[r2SCAN] Ba2SrIn2 (space group C2/m, #12): n(Ba 5p) per atom summed over filled states = 6.0, occupied Ba 5p band centre relative to E_F = -14.32 eV, n(In 5s) per atom summed over filled states = 1.5, occupied In 5s band centre relative to E_F = -5.05 eV, n(In 5p) per atom summed over filled states = 3.1, occupied In 5p band centre relative to E_F = -1.08 eV
[r²SCAN shifted to the HSE06 gap] Rb2AmO4 (space group I4/mmm, #139): ordinary-ray index of refraction at a wavelength of 589 nm = 2.66, real part of the refractive index for E ∥ c at 589 nm = 2.21
[r2SCAN] alpha-zirconium oxyphosphate: n(Zr 4d) per atom summed over filled states = 1.7, barycentre of the filled part of the Zr 4d band referenced to the valence band edge E_v = -3.59 eV, n(P 3p) per atom summed over filled states = 1.0, barycentre of the filled part of the P 3p band referenced to the valence band edge E_v = -5.07 eV, n(O 2p) per atom summed over filled states = 5.0, barycentre of the filled part of the O 2p band referenced to the valence band edge E_v = -2.67 eV
[r²SCAN+rVV10] CsSbP2S7 (space group C2, #5): volume = 27 Å3/atom
[r²SCAN+SOC] Ag8SiS6 (space group Pna21, #33): valence-band spin splitting = 0.00 meV, k-linear spin-splitting coefficient of the valence band = 0.09 eV Å, spin splitting of the conduction band = 0.00 meV
[r2SCAN] CuPd4Se8 (space group R-3m): ratio of absorption cross-section to particle volume for a small sphere suspended in water at wavelengths of 400 to 700 nm = 21 μm²/μm³, ratio of absorption cross-section to particle volume for a small sphere suspended in water at wavelengths of 700 to 1350 nm = 4.5 μm²/μm³
[r²SCAN+rVV10] Ca2PI (space group R-3m, #166): C11 = 81.0 GPa, C12 = 21.6 GPa, C13 = 20.5 GPa, C33 = 60.7 GPa, C44 = 22.4 GPa, C14 = 3.8 GPa
[r2SCAN] Li5ScPd6 (space group Cmmm): reflectance at 450 nm = 58 %, reflectance at 550 nm = 64 %, reflectance at 633 nm = 59 %, reflectance at 650 nm = 59 %
[r2SCAN] Sc2HfCu4Ge4 (space group Immm, #71): avg. Bader charge (Sc) = 1.56 e, avg. Bader charge (Hf) = 1.59 e, avg. Bader charge (Cu) = -0.25 e, avg. Bader charge (Ge) = -0.93 e
[r²SCAN+rVV10] Ba2GaGeN (space group P21/m, #11): volume = 27 Å3/atom [expt.: volume = 26.90 Å³/atom (diffraction)]
[r2SCAN] Ce6PSe3S2 (space group C2/m, #12): net spin moment = 0.0 Bohr magnetons per atom
[HSE06] RbK2TaSe4 (space group I-42m, #121): computed VBM–CBM gap = 2.8 eV
[r2SCAN] Ba2CaPt2 (space group P4/mbm, #127): CIELAB lightness L* = 67, CIELAB a* = -1, colour coordinate b* = -4, CIELAB chroma = 4
[r2SCAN] ScTaRuRh (space group F-43m): volume = 16 Å3/atom
[r2SCAN] HfRhPtIn (space group F-43m, #216): Hf 5d PDOS at E_F (states/eV/Hf atom) = 0.47, Rh 4d PDOS at E_F (states/eV/Rh atom) = 0.68, Pt 5d PDOS at E_F (states/eV/Pt atom) = 0.33, In 5s PDOS at E_F (states/eV/In atom) = 0.055, In 5p PDOS at E_F (states/eV/In atom) = 0.32
[r2SCAN] Pu2TcAu (space group P4/mmm, #123): unscreened plasma frequency = 3.78 eV, v_F,rms = 3.00 ×10⁵ m/s, λ × ρ_0 = 13.6 ×10⁻¹⁶ Ω m², ω_p,min = 3.28 eV, ħω_p (max) = 4.00 eV, ρ × λ (best axis) = 12.1 ×10⁻¹⁶ Ω m²
[r²SCAN+U+rVV10] VICl (space group C2/m): hole effective mass along the b axis = 6.0 m0, hole effective mass at 2° from the normal to the bc plane = 13 m0, hole effective mass m_h* at 2° from [001] = 30 m0
[r2SCAN] Mg2Ir2B (space group Cmmm) (remark: elastically unstable): C44 = -27.0 GPa, C55 = 95.6 GPa, C66 = 12.8 GPa
[r²SCAN+rVV10] Sn3AsSCl (space group P21/m, #11): ratio of absorption cross-section to particle volume for a small sphere suspended in water at wavelengths of 400 to 700 nm = 11 μm²/μm³, ratio of absorption cross-section to particle volume for a small sphere suspended in water at wavelengths of 700 to 1350 nm = 2.1 μm²/μm³
[r²SCAN+rVV10] Pb2CdO2I2 (space group C2/m, #12): in-plane electron effective mass = 0.37 m0, n-type DOS effective mass = 1.0 m0, 300 K effective density of conduction-band states N_C = 2.6e+19 cm⁻³, CB1–CB2 separation = 0.52 eV, valence-band hole effective mass = 1.3 m0, in-plane m_h* = 1.2 m0
[r2SCAN] Sr2MgPt3Ga4 (space group P-4m2, #115): optical dielectric constant (real part, 633 nm) = -11, ε_2 at 633 nm = 15
[HSE06] CsErCdSe3 (space group Cmcm, #63) (remark: 4f levels left out): computed VBM–CBM gap = 3.1 eV
[r2SCAN] La2AgBiS5 (space group Pnma, #62): rate of change of the band gap with pressure = -17.7 meV/GPa, computed band-gap deformation potential dE_g/d ln V = 1.16 eV, computed derivative of the smallest direct gap with respect to ln V = 1.32 eV, bulk modulus = 65.5 GPa
[r2SCAN] La6CoIr2 (space group P21/c, #14): enthalpy of formation = -0.4 eV atom⁻¹